DFT results

compound	space group	case	method	remark	result	expt.
CoF3	Pm-3m	-	r2SCAN	doubtful	volume 13.7 Å³ per atom	CoF3 (R-3c): volume = 12.09 Å³/atom (diffraction)
AuPdSb2Yb2	No. 115	-	HSE06	-	density of states within about 0.2 eV of the Fermi level 0.420 states/eV per atom	-
KAlTe2	P42/m	-1.5% biaxial strain in the (001) plane	evGW0@PBEsol	-	theoretical smallest direct gap 3.951 eV	-
CdTe3Zn2	No. 156	-	LDA	doubtful: it includes the strain energy of another functional's geometry	formation energy -0.36 eV per atom	-